Hf4Ni3CuSn4 in P-43m by DFT (r2SCAN) => ρ 10.50 g/cm^3, energy above the convex hull of competing phases 12 meV atom⁻¹, cohesive energy per atom 5.28 eV/atom, DOS at EF 0.26 per eV per atom
GaTeCl in Pbca, (001) surface by r2SCAN+rVV10 => ionization energy 6.95 eV
Ni2Rh2Pt in I4/mmm by DFT (r2SCAN) => volume per atom 12.9 A^3/atom
Li3GeSb3Te7 in R3 by hybrid DFT (HSE06) => calculated smallest direct gap 1.21 eV
TiV5Si2 in P-4m2 by DFT (r2SCAN) (remark: the magnetic order is undecided) => largest atom-resolved magnetic moment 0.28 Bohr magnetons, μ0M 0.24 T, magnitude of the spin polarization at the Fermi level 15 %, energy of the lowest non-ferromagnetic order relative to the ferromagnetic state 1 meV per magnetic atom
AgScP2S6 in P-31c by HSE06+D3 => volume per atom 20.2 A^3/atom [experimental value: volume 21.28 Å³/atom (diffraction)]
silicon telluride in R-3m by r2SCAN+D4 => K0 33 GPa
CdZnAsP in P212121 by DFT (r2SCAN) => volume per atom 20.4 A^3/atom
Ta5W4B2 in Cmmm by DFT (r2SCAN) => shear modulus 115 GPa, elastic modulus (E) 303 GPa
Li11MgSi4 in P-43m by DFT (r2SCAN) => ρ 1.47 g/cm^3, energy above the convex hull of competing phases 42 meV atom⁻¹, cohesive energy per atom 2.60 eV/atom, DOS at EF 0.30 per eV per atom
Pt2TiO6 in P4_2/mnm by r2SCAN+U => K0 256 GPa
PbGa2Al3TaO11 in P6_3mc, (0001) face by DFT (r2SCAN) => E_surf 0.78 J m⁻²
BiInTe in Pnma, temperature: 600, bands: hse06, carriers: electrons, doping: 19 by AMSET without the carriers' screening of phonons (r2SCAN's bands fitted to HSE06's, with spin-orbit coupling) => POP share of the total electron scattering rate at 600 K (pure crystal) 87 %, polar optical phonon scattering rate of electrons in the pure crystal at 600 K 45.5 per ps, electrical conductivity σ calculated with AMSET for 10¹⁹ cm⁻³ electron doping at 600 K 197 S/cm, Seebeck coefficient calculated with AMSET at 600 K and an electron concentration of 10¹⁹ cm⁻³ -254 μV K⁻¹
Al8Ti3N12 in Cm by DFT (r2SCAN) => ρ 3.54 g/cm^3, cohesive energy per atom 5.88 eV/atom
Ag2GaAlTe4 in I-4 by hybrid DFT (HSE06) => calculated smallest direct gap 1.59 eV
BaMn2Te5 in P4/nmm by r2SCAN+rVV10 => shear modulus 11 GPa, elastic modulus (E) 29 GPa